DFT results

Compound	Space group	System	Method	Remark	Result	experiment
La₂O₃	P3̄m1	substitutional N impurity at the O site (NO) (6-fold site), under -1% of biaxial strain in the (0001) plane, 1 in 18	DFT (PBE)	-	calculated max. energy gap near EF 2.479 eV; calculated gap between the highest occupied and lowest unoccupied levels 0.436 eV	undoped La2O3 (P-3m1): band gap = 6.0 eV (approximate)
ordered Sn₀.₅Si₀.₅O₂	Cmmm	substitutional N impurity at the O site (NO) (next to 1 Si), under +0.8% of biaxial strain in the (001) plane ({001} on the underlying tetragonal axes), 1 in 16	AM05	-	calculated max. energy gap near EF 1.195 eV; calculated gap between the highest occupied and lowest unoccupied levels 0.333 eV	-
Ga₅AlP₆	P3m1	-	HSEsol	-	calculated max. energy gap near EF 2.103 eV; calculated gap between the highest occupied and lowest unoccupied levels 2.103 eV	-
spinel ZnGa₂O₄	Fd3̄m	substitutional In impurity at the Ga site (InGa), 1 in 8	HSE06@PBE	-	calculated max. energy gap near EF 3.598 eV; calculated gap between the highest occupied and lowest unoccupied levels 3.598 eV	-
cubic perovskite RbMgF₃	-	-	HSE06@PBE	-	calculated max. energy gap near EF 9.187 eV; calculated gap between the highest occupied and lowest unoccupied levels 9.187 eV	-
Ge2STe	Cm	-	HSE06 hybrid DFT	-	calculated max. energy gap near EF 1.156 eV; calculated gap between the highest occupied and lowest unoccupied levels 1.156 eV	-
In5AlAs6	P1	P substituting for As (site 4 of 6), 1 in 12	HSE03	-	calculated max. energy gap near EF 0.615 eV; calculated gap between the highest occupied and lowest unoccupied levels 0.615 eV	-
ordered Sc₀.₅In₀.₂₅Al₀.₂₅N	I4̄m2	-	DFT (PBEsol)	-	calculated max. energy gap near EF 1.339 eV; calculated gap between the highest occupied and lowest unoccupied levels 1.339 eV	-
K3SbO4	P2/c	Na substituting for K (site 2 of 3), 1 in 12	DFT (PBE)	-	calculated max. energy gap near EF 1.935 eV; calculated gap between the highest occupied and lowest unoccupied levels 1.935 eV	-
AgI	I4̄m2	under +3% of biaxial strain in the (001) plane	HSE06 hybrid DFT	-	calculated max. energy gap near EF 2.466 eV; calculated gap between the highest occupied and lowest unoccupied levels 2.466 eV	unstrained AgI (wurtzite, P63mc): band gap = 2.8 eV (300 K)
KS	P6̄2m	substitutional Br impurity at the S site (BrS) (site 2 of 2), 8.33% Br	PBE0	-	calculated max. energy gap near EF 1.881 eV; calculated gap between the highest occupied and lowest unoccupied levels 1.323 eV	-
Cs₂YAgF₆	Fm3̄m	substitutional Au impurity at the Ag site (AuAg), 1 in 4	r2SCAN+rVV10	-	calculated max. energy gap near EF 2.408 eV; calculated gap between the highest occupied and lowest unoccupied levels 2.408 eV	-
B6N5P	R3	neutral P-on-B antisite (site 1 of 4), 48-atom cell	DFT (PBEsol)	-	calculated max. energy gap near EF 1.565 eV; calculated gap between the highest occupied and lowest unoccupied levels 1.243 eV	-
InGa₂N₃	P3m1	substitutional Fe impurity at the Ga site (FeGa) (site 2 of 2), 1 in 8	PBE0	-	calculated max. energy gap near EF 2.377 eV; calculated gap between the highest occupied and lowest unoccupied levels 2.377 eV; M_tot per cell 5 Bohr magnetons; maximum atom-resolved spin moment 4.005 Bohr magnetons	-
Ga5PAs4	Cm	Ge substituting for As (site 1 of 2), 1 in 12	r2SCAN meta-GGA	-	calculated max. energy gap near EF 1.030 eV; calculated gap between the highest occupied and lowest unoccupied levels 0.000 eV	undoped GaP0.2As0.8 (alloy, F-43m): band gap = 1.65 eV (300 K, direct, electroreflectance)
BiSbS₃	P1̄	neutral antisite S on the Sb sublattice (SSb), 30-atom cell	PBE+D3(BJ)	-	calculated max. energy gap near EF 0.563 eV; calculated gap between the highest occupied and lowest unoccupied levels 0.000 eV	-
GeSi2N4	Cc	neutral N vacancy (site 2 of 4), 28-atom cell	DFT (PBEsol)	-	calculated max. energy gap near EF 1.035 eV; calculated gap between the highest occupied and lowest unoccupied levels 0.000 eV	-
Ca2Mg4AsN3	P1	-	r2SCAN+D3(BJ)-ATM	-	calculated max. energy gap near EF 0.673 eV; calculated gap between the highest occupied and lowest unoccupied levels 0.673 eV	-
marcasite-type RuSb₂	Pnnm	substitutional Pd impurity at the Ru site (PdRu), under -2.4% of biaxial strain in the (001) plane, 1 in 8	B3LYP	-	calculated max. energy gap near EF 0.834 eV; calculated gap between the highest occupied and lowest unoccupied levels 0.834 eV	undoped RuSb2 (orthorhombic marcasite-type, Pnnm): band gap = 0.29 eV (single crystal, electrical resistivity)
In₆AlP₂As₅	P1	-	B3LYP	-	calculated max. energy gap near EF 1.293 eV; calculated gap between the highest occupied and lowest unoccupied levels 1.293 eV	-
ordered Ga₀.₇₅Al₀.₂₅As	Amm2	neutral As vacancy (VAs) (next to 2 Al and 2 Ga), 32-atom cell	DFT-LDA	-	calculated max. energy gap near EF 0.254 eV; calculated gap between the highest occupied and lowest unoccupied levels 0.000 eV	Ga0.75Al0.25As (alloy, F-43m): band gap = 1.81 eV (film, 300 K, direct, reflectivity)
MnAl2Te4	Fmm2	-	DFT (PBEsol)	-	calculated max. energy gap near EF 0.445 eV; calculated gap between the highest occupied and lowest unoccupied levels 0.445 eV	-
BN	P6̄m2	-	HSE06 hybrid DFT	-	calculated max. energy gap near EF 5.653 eV; calculated gap between the highest occupied and lowest unoccupied levels 5.653 eV	optical gap = 6.04 eV (deep-UV cryogenic micro-photoluminescence of the exciton)
HfTi3O8	Cm	neutral O vacancy (site 1 of 8), 36-atom cell	HSE03	-	calculated max. energy gap near EF 3.118 eV; calculated gap between the highest occupied and lowest unoccupied levels 0.000 eV; maximum atom-resolved spin moment 0.384 Bohr magnetons	-
Ge3SiO8	P2	In substituting for Ge (site 1 of 3), 1 in 6	r2SCAN meta-GGA	-	calculated max. energy gap near EF 2.903 eV; calculated gap between the highest occupied and lowest unoccupied levels 0.072 eV	-
LiAgO	P4̄2m	neutral antisite Li on the Ag sublattice (LiAg), 24-atom cell	HSE06+D4	-	calculated max. energy gap near EF 2.120 eV; calculated gap between the highest occupied and lowest unoccupied levels 2.120 eV	-
AlPO4	I-4	neutral Al-on-P antisite, under -1% of biaxial strain in the (001) plane, 30-atom cell	HSE03	-	calculated max. energy gap near EF 5.200 eV; calculated gap between the highest occupied and lowest unoccupied levels 1.681 eV; M_tot per cell 2 Bohr magnetons; maximum atom-resolved spin moment 0.403 Bohr magnetons	undoped AlPO4 (phase not stated): optical gap = 8.1 eV
InAlSbAs	P3m1	-	PBE0	-	calculated max. energy gap near EF 0.821 eV; calculated gap between the highest occupied and lowest unoccupied levels 0.821 eV	-
ordered Ge₀.₅Si₀.₅O₂	Cc	neutral antisite Si on the Ge sublattice (SiGe) (site 1 of 2), 24-atom cell	DFT (PBE)	-	calculated max. energy gap near EF 4.247 eV; calculated gap between the highest occupied and lowest unoccupied levels 4.247 eV	-
ordered Mg₀.₈Cd₀.₂O	I4/m	substitutional Cu impurity at the Cd site (CuCd), 1 in 4	HSE06 hybrid DFT	doubtful	calculated max. energy gap near EF 3.006 eV	-
2H-MoS₂	-	-	r2SCAN meta-GGA	-	calculated max. energy gap near EF 0.880 eV; calculated gap between the highest occupied and lowest unoccupied levels 0.880 eV	-
WSSe	-	neutral antisite S on the W sublattice (SW) in a sheet, 36-atom cell	HSE06@PBE	-	calculated max. energy gap near EF 0.796 eV; calculated gap between the highest occupied and lowest unoccupied levels 0.796 eV	-